NiRuPtSi3 (#6) was studied in PBEsol, where its volume per atom equals 12.9 Å³ per atom.
EuSrTi2O6 (I-42m) (-1.5% biaxial strain in the (001) plane) was studied in MACE-MPA-0 (machine-learned potential), where its volume per atom equals 12.0 Å³ per atom.
Within r²SCAN, Al3In4NAs6 (#160) is found to have a volume per atom of 24.1 Å³ per atom.
rock-salt gallium telluride was studied in r²SCAN, where its volume per atom equals 25.2 Å³ per atom. When GaTe (C2/m) is measured, the volume is 29.94 Å³/atom (diffraction).
Within SevenNet-l3i5 (machine-learned potential), Bi2PbGa (#225) is found to have a volume per atom of 29.2 Å³ per atom.
NiCu5Co4 (#10) (ε_[100] = +1.6%, uniaxial) was studied in EAM (force field), where its volume per atom equals 11.5 Å³ per atom.
Pb2B2SiO7 (P-421m) was studied in SevenNet-0 (machine-learned potential), where its volume per atom equals 11.9 Å³ per atom.
MoPO5 (#15) (pressurized to 4 GPa) was studied in r²SCAN, where its volume per atom equals 11.6 Å³ per atom. In the lab, MoPO5 (Cc) at ambient pressure shows a volume of 12.23 Å³/atom (300 K, diffraction).
Within PBEsol, SnBi4Te4 (#12) is found to have a volume per atom of 34.0 Å³ per atom.
AlCu5Ru (#160) was studied in HSE06, where its volume per atom equals 12.7 Å³ per atom.
Within EAM (force field), Co4PtPd4 (I4/mmm) is found to have a volume per atom of 13.3 Å³ per atom.
Within PET-OMat-S (machine-learned potential), InLi2Y2 (#127) is found to have a volume per atom of 23.7 Å³ per atom.
Within r²SCAN, AuMn5 (#189) (remark: doubtful) is found to have a volume per atom of 15.6 Å³ per atom.
rock-salt barium sulfide was studied in MACE-MPA-0 (machine-learned potential), where its volume per atom equals 33.8 Å³ per atom. In experiments on it, the volume is 32.58 Å³/atom (diffraction).
TiMo2S6 (P-31m) was studied in r²SCAN+rVV10, where its volume per atom equals 18.1 Å³ per atom.
AlPt2Pd4La2 (#12) (ε_[001] = +1.2%, uniaxial) was studied in CHGNet 0.3.0 (machine-learned potential), where its volume per atom equals 19.5 Å³ per atom.
monoclinic Cu2SiS3 (#9) (pressurized to 5 GPa) was studied in r²SCAN0, where its volume per atom equals 16.7 Å³ per atom.
Within SevenNet-0 (machine-learned potential), HfZrIr2Co2In2 (P-4m2) (-1.6% biaxial strain in the (001) plane) is found to have a volume per atom of 16.6 Å³ per atom.
Within r²SCAN, AgTeS2 (Pmn21) is found to have a volume per atom of 24.9 Å³ per atom.
Pd12AuSn3 (P4/mmm) (+1% uniaxial strain along [001]) was studied in r²SCAN, where its volume per atom equals 16.0 Å³ per atom.
Within r²SCAN, beta-lithium orthotantalate (ε_[001] = -1%, uniaxial) is found to have a volume per atom of 9.3 Å³ per atom. As measured, unstrained Li3TaO4 (C2/c) has a volume of 9.43 Å³/atom (293 K, diffraction).
hcp ruthenium was studied in PBEsol, where its volume per atom equals 13.3 Å³ per atom. Experiment gives Ru (P63/mmc) a volume of 13.57 Å³/atom (diffraction).
Within MACE-MPA-0 (machine-learned potential), MgPb2STeSe (#8) is found to have a volume per atom of 28.3 Å³ per atom.
Within PET-OMAD-S (machine-learned potential), B2 tin(II) telluride (pressurized to 4 GPa) is found to have a volume per atom of 25.6 Å³ per atom. Experiment gives SnTe (Fm-3m) at ambient pressure a volume of 31.55 Å³/atom (diffraction).